According to LDA, Ge2Ga2O5 [P-3m1] has an electron effective mass of 0.97 m_e. According to PBE+D3(BJ), 6H-silicon carbide (started as P63mc (form 2)) (remark: doubtful: it includes the strain energy of another functional's geometry) has an energy relative to the R3m structure of -0.01 meV/atom. According to GGA-PBEsol, NaCl-type barium sulphide (-1% uniaxial strain along [110]) has an energy relative to the unstrained cell of 0.662 meV/atom and a uniaxial stress, positive in tension of -0.564 GPa. At the PET-MAD-S 1.6 (machine-learned potential) level, CdZn2Se3 [P3m1] (+1% uniaxial strain along [11-20]) shows a volume of 25 Å³/atom. At the revPBE level, cubic hafnium dioxide shows a lowest optical phonon at the zone centre (negative if imaginary) of 231.6 cm⁻¹. According to GGA-PBEsol, CsCl-type ruthenium aluminide has a density of states within about 0.2 eV of the Fermi level of 0.789 states/eV per atom, a mean Fermi velocity of 5.600 10⁵ m/s and an energy relative to the P213 structure of -176.7 meV/atom. According to GGA-PBE, IrCo5 [Amm2] (+2% biaxial strain in the (100) plane, other dimensions held) has a magnetic moment of 1.4 μB/atom. According to GGA-PBE, Ta3V7P6 [P-62m] has a volume of 13 Å³/atom. At the HSE06@PBE level, GaAl2Sb3 [P3m1] (at 1 GPa) shows a theoretical band gap of 1.2 eV. According to GGA-PBE, Cd2CrGe2 [Imm2] (on the lattice of Hg2CrGe2) has a magnetic moment of 0.7 μB/atom. At the r²SCAN level, ZrV4N5 [Immm] (-1.2% uniaxial strain along [100]) shows a density of states within about 0.2 eV of the Fermi level of 0.680 states/eV per atom and a uniaxial stress, positive in tension of -5.122 GPa. According to GGA-PBEsol, YSc3Al2N6 [C2] (-2% biaxial strain in the (001) plane) has a theoretical band gap of 0.4 eV. According to PBE+D3(BJ), Cd2ZnCl6 [C2/m] (+1.6% biaxial strain in the (010) plane) has a volume of 24 Å³/atom. According to PW91, ordered Sn0.25Ge0.75C [R-3m] has a theoretical band gap of 0.2 eV. According to r²SCAN, Al3As2Sb [P3m1] has a formation energy of -0.5 eV/atom. According to CHGNet 0.3.0 (machine-learned potential), half-Heusler LuPtSb [F-43m] (remark: without LO-TO splitting) has a highest zone-center phonon of 110 cm-1. According to GW (G0W0 from LDA), TlNbO4 [Cmmm] has a theoretical smallest direct gap of 2.501 eV. At the GGA-PBEsol level, WMo3N4 [C2/m] (+1.5% uniaxial strain along [010]) shows a density of states within about 0.2 eV of the Fermi level of 0.444 states/eV per atom, an energy relative to the unstrained cell of 3.427 meV/atom and a uniaxial stress, positive in tension of 7.669 GPa. According to GGA-PBE, MnP-type NiSi [Pnma] has a volume of 12 Å³/atom. As measured, it has a volume of 12.15 Å³/atom (diffraction). At the GGA-PBE level, MnTa2O6 (manganese tantalate) [P42/mnm] (on the lattice of MgTa2O6) shows a largest spin moment on one atom of 4.728 μB. According to GGA-PBEsol, HgZnSe2 [P3m1] (remark: without LO-TO splitting) has a highest zone-center phonon of 208 cm-1. At the LDA level, InS (indium monosulfide) [I4/mcm] (-1.5% uniaxial strain along [110]) shows a volume of 23 Å³/atom. In the lab, unstrained InS (Pnnm) shows a volume of 23.29 Å³/atom (diffraction). According to PBE+U, K4Mn3O6 [P-1] has a formation energy of -1.8 eV/atom. At the GGA-PBEsol level, RbCu3S2 [C2/m] shows a mean distance from the Rb site to its 17 nearest neighbours of 3.570 Å.